First-principles data

Crystal & Symmetry & Case & Theory & Remark & Result & experiment \\
\hline
α-Rh2As & - & tin-for-arsenic substitution (SnAs), substitution level 1/8 & r2SCAN meta-GGA & - & substitution energy E_sub 1.16 eV & - \\
Ti2Ta2NbVC6 & Amm2 & - & DFT-LDA & doubtful: it includes the strain energy of another functional's geometry & E_form -0.72 eV per atom & - \\
intermetallic Ca2Bi (100) surface & I4/mmm, No. 139 & slab thickness = 12.1 Å & DFT (PBE) & - & mean nearest-neighbour distance 3.243 Å; slab thickness between the outermost nuclei 10.45 Å; minimum interatomic distance 3.067 Å & - \\
strontium palladium arsenide SrPd2As2 & I4/mmm, No. 139 & (100) face, slab thickness = 4.4 Å & optB88-vdW & - & work function 4.19 eV & - \\
In2SbBi & P4mm, No. 99 & - & r2SCAN+rVV10 & - & density of electronic states g(E) within roughly 0.4 eV on either side of the Fermi level 0.302 states/eV per atom & - \\
Ga2TeSe & R3m & sheet, 2 layers & revPBE+D3(BJ) & doubtful & IP 4.70 eV & - \\
GeSe & - & freestanding sheet, at an in-plane biaxial strain of +0.75% & DFT-LDA & - & unit cell dimension a 3.745 Å; b-axis lattice constant 10.16 Å; thickness excluding van der Waals radii 2.824 Å & - \\
indium titanium fluoride InTiF4 & P-43m, No. 215 & - & DFT (PBE) & - & highest spin magnetic moment among all atomic sites 0.660 Bohr magnetons & - \\
potassium rubidium strontium chloride KRbSr2Cl6 & Cmmm, No. 65 & - & DFT (PBE) & - & volume 34.6 Å^3/atom & - \\
monoclinic KO3Cl & P21/m, No. 11 & - & MACE-MPA-0 (machine-learned potential) & - & E_form -0.93 eV per atom & formation enthalpy -93.5 kcal/mol (298 K) \\
4H-SiC (10-10) surface & P63mc, No. 186 & H-terminated 5.3 Å slab & PBE+D3 & - & IP 5.15 eV & - \\
GeSi3 & P3m1, No. 156 & phosphorus-for-silicon substitution (PSi) (site 5 of 9), substitution level 1/27 & DFT (PBE) & doubtful & total spin moment ms of the cell 0.108 Bohr magnetons; highest spin magnetic moment among all atomic sites 0.007 Bohr magnetons & - \\
AlB2N3 (100) surface & Imm2, No. 44 & slab thickness = 4.1 Å & DFT (PBE) & - & conduction band minimum below the vacuum level 4.26 eV & - \\
scandium indium nitride Sc3InN4 & R-3m, No. 166 & (11-20) face, slab thickness = 8.0 Å & DFT (PBEsol) & - & mean nearest-neighbour distance 2.137 Å; slab thickness between the outermost nuclei 6.504 Å; minimum interatomic distance 2.044 Å & - \\
indium gallium selenide InGaSe2 & - & freestanding sheet & HSE06 hybrid DFT & doubtful & conduction band minimum below the vacuum level 4.17 eV & - \\
Pb3Sn2S4Se & Cm, No. 8 & bismuth-for-tin substitution (BiSn) (next to 3 S and 3 Se), substitution level 1/6 & PET-MAD-S 1.6 (machine-learned potential) & - & substitution energy E_sub 0.41 eV & - \\
PbSbO2Br & I4mm & neutral Pb-on-Sb antisite, 25-atom cell, from the pure elements & SevenNet-l3i5 (machine-learned potential) & - & defect formation energy -0.40 eV & - \\
periclase (MgO) & - & (110) face, slab thickness = 11.9 Å & DFT (PBEsol) & - & E_surf 2.36 J/m2 & MgO (Fm-3m): mean surface energy 1 J/m² (298 K, in vacuum) \\
cadmium zinc sulfide CdZnS2 & P3m1, No. 156 & neutral sulfur self-interstitial (S_i), 32-atom supercell, referenced to the pure elements & PBE+D4 & doubtful: it includes the strain energy of another functional's geometry & defect formation energy 1.47 eV & - \\
cobalt iodide CoI2 & P-3m1, No. 164 & freestanding sheet, 2 monolayers & rev-vdW-DF2 & - & mean nearest-neighbour distance 2.649 Å; thickness excluding van der Waals radii 9.196 Å; mean layer spacing 6.287 Å & - \\
TiVSi4 & P2/c & (001) surface, 8.1 Å film & DFT (PBE) & - & E_surf 2.29 J/m2 & - \\
intermetallic CuZn (11-20) surface & R-3m, No. 166 & slab thickness = 6.6 Å & PBE+D3 & doubtful: it includes the strain energy of another functional's geometry & E_surf 1.92 J/m2 & - \\
Al2In4P2As3Sb & P1, No. 1 & - & DFT (PBE) & - & isotropic aggregate VP 4.481 km s⁻¹; transverse elastic wave velocity in the polycrystal 2.498 km s⁻¹; θD from elastic constants 275.1 K & - \\
manganese nickel titanium oxide MnNiTi2O6 & R3, No. 146 & vanadium-for-titanium substitution (site 1 of 2), substitution level 1/8 & MS2 & not the ground state & total spin moment ms of the cell 13 Bohr magnetons; highest spin magnetic moment among all atomic sites 1.654 Bohr magnetons & - \\
strontium nickel molybdenum oxide Sr2NiMoO6 & I4/m, No. 87 & (100) face, slab thickness = 11.1 Å & DFT (PBE) & not the ground state & calculated electronic band gap 0.19 eV & Sr2NiMoO6 (I4/m): band gap 2.1 eV (nanostructure, optical absorption) \\
Sn2GeSi11C2 & Cm, No. 8 & - & DFT (PBEsol) & - & E_form 0.32 eV per atom & - \\
Hf2SSeTe2 & Cm, No. 8 & freestanding sheet, 4 monolayers & PBE+D3(BJ) & - & mean nearest-neighbour distance 2.671 Å; thickness excluding van der Waals radii 23.23 Å; mean layer spacing 6.477 Å & - \\
Pd & - & film with its surfaces parallel to the (10-10) planes, ~9 Å thick, outermost Pd replaced by Ru & DFT (PBE) & - & work function 5.33 eV & - \\
intermetallic ScAu2 (100) surface & I4/mmm, No. 139 & slab thickness = 8.8 Å & PW91 & - & work function 3.98 eV & - \\
gallium aluminum nitride GaAlN2 & P3m1, No. 156 & - & DFT-LDA & - & calculated electronic band gap 2.71 eV & - \\
Cu2O & Pn-3m & (111) surface, 9.8 Å film & HSEsol & - & calculated Eg^dir 1.922 eV & bulk Cu2O (cuprite, Pn-3m): band gap 2.0 eV \\
beta-Mg2P2O7 & C2/m, No. 12 & germanium-for-phosphorus substitution (GeP), 16.7% Ge-doped & DFT (PBEsol) & - & total spin moment ms of the cell 1 Bohr magnetons; highest spin magnetic moment among all atomic sites 0.240 Bohr magnetons & - \\